Calculations on In₃Ni₂Co₂Hf in P4̄m2 with TASK yield a net magnetization of 0.40 Bohr magnetons per atom.

With MVS, we obtain for W₃TaS₄Se₄ in Imm2 ((010)-plane biaxial strain: -2.4%) an electronic density of states near the Fermi level (within about 0.4 eV) of 0.276 states/eV per atom.

With hybrid DFT (HSE06), we obtain for Nb₃CrC₂N₂ in P3m1 an atomic volume of 10.2 A^3/atom.

With PBEsol+SOC, we obtain for chromium diarsenide in Pa3̄ (remark: doubtful: it includes the strain energy of another functional's geometry) a total energy with respect to the C2/m structure of 315.2 meV/atom.

With SevenNet-0 (machine-learned potential), we obtain for Pt₆TaMg in P4/mmm a lowest optical phonon frequency at Γ (imaginary shown as negative) of 51.56 cm-1.

With r2SCAN+rVV10, we obtain for MoW₂NbS₈ in P3m1 (+2.4% [11̄00] uniaxial strain) an atomic volume of 18.7 A^3/atom.

Calculations on Fe3Ir2Pt4Ni3 in P2/m with PET-OMat-S (machine-learned potential) yield a Voigt–Reuss–Hill shear modulus of 100.3 GPa, a Young's modulus (Voigt–Reuss–Hill average) of 235.0 GPa, a VRH Poisson's ratio of 0.171, a vL (polycrystal) of 4.038 km s⁻¹, a polycrystalline transverse sound velocity of 2.543 km s⁻¹ and a θD from elastic constants of 350.4 K.

With DFT-PBEsol, we obtain for Si₃CoPt₄ in C2/m (constrained to the Fe₃CoPt₄ lattice) a mean nearest-neighbour (NN) spacing of 2.414 Å and a Si-site bond length averaged over the 12 nearest neighbours of 2.689 Å.

Calculations on AlZn₇Eu₂ in P4̄m2 (+1% [110] uniaxial strain) with MACE-MPA-0 (machine-learned potential) yield a strain energy per atom of 0.310 meV/atom and a uniaxial stress (+ tensile, − compressive) of 0.493 GPa.

With mBJ, we obtain for C16H12N8Se2 in P-1 (at 4.5 GPa) a calculated Eg of 2.26 eV.

Calculations on C₈H₁₄O₄ in P1 (external pressure of 1 GPa) with PBEsol+D3 (remark: doubtful) yield a hole effective mass (harmonic mean over directions) of 3.583 mₑ.

Experiment gives Sn4Pt (Ccce) a volume of 23.39 Å³/atom (diffraction). Calculations on Sn₄Pt in Ccce with r2SCAN+D3(BJ) yield an atomic volume of 23.4 A^3/atom.

Experimentally, NbOCl2 (C2) has a formation enthalpy of -185.1 kcal/mol (298 K). With DFT (LDA), we obtain for niobium oxide dichloride in C2/m (remark: doubtful: it includes the strain energy of another functional's geometry) a formation energy of -2.21 eV/atom.

Calculations on SnSeO₅ in C2/c (external pressure of 6 GPa) with DFT-PBEsol yield a lowest photon energy hν with α ≥ 10 μm⁻¹ of 3.494 eV, a 589 nm reflectivity of 13.60 %, a n(589 nm) of 2.169, a k (589 nm) of 0.001, a n(193 nm) of 2.078 and a k (193 nm) of 0.695.

Calculations on C₁₃H₆F₄O₄Se in P2₁2₁2₁ with HSE06+D3(BJ) yield a lowest optical phonon frequency at Γ (imaginary shown as negative) of 10.84 cm-1.

With SevenNet-0 (machine-learned potential), we obtain for InSn₃Ni₄ in Cm a lowest optical phonon frequency at Γ (imaginary shown as negative) of 72.62 cm-1.

With AM05, we obtain for MgCoRuZr in F4̄3m (constrained to the ZrRuCoAl lattice) an electronic density of states near the Fermi level (within about 0.2 eV) of 0.744 states/eV per atom, an average band velocity magnitude at EF of 3.755 10⁵ m/s and a maximum site-projected spin moment of 0.000 μ_B.

With PET-OMat-S (machine-learned potential), we obtain for BiCoTa₃ in P2₁/m an incompressibility of 135 GPa.

Experimentally, unstrained Cu2MgSiS4 (Pmn21) has a band gap of 3.2 eV (powder, UV/Vis/NIR diffuse reflectance). Calculations on wurtz-stannite Cu₂MgSiS₄ ((001)-plane biaxial strain: +1%) with r2SCAN0 yield a calculated Eg of 4.02 eV.

Calculations on SnU in Pm3̄m with PBEsol+SOC yield an electronic density of states near the Fermi level (within about 0.2 eV) of 2.960 states/eV per atom, a maximum site-projected spin moment of 2.360 μ_B, a max. abs. orbital moment on a single atom of 2.195 μ_B and a total energy with respect to the P4/mmm structure of 133.3 meV/atom.

With hybrid DFT (HSE06), we obtain for hexagonal strontium nickelate (-1.5% [11̄00] uniaxial strain) (remark: doubtful) an electron effective mass of 1.25 mₑ.

With PET-OMAD-S (machine-learned potential), we obtain for TiNbGe2Si2 in C2 (-1.6% uniaxial strain along [010]) an atomic volume of 14.7 A^3/atom.

With DFT (r2SCAN), we obtain for AlNi₂Pd in P4/mmm a calculated Eg of 0.00 eV.

Calculations on I2Br in C2 (-1% uniaxial strain along [100]) with SOGGA (remark: doubtful) yield a hole effective mass (harmonic mean over directions) of 0.965 mₑ.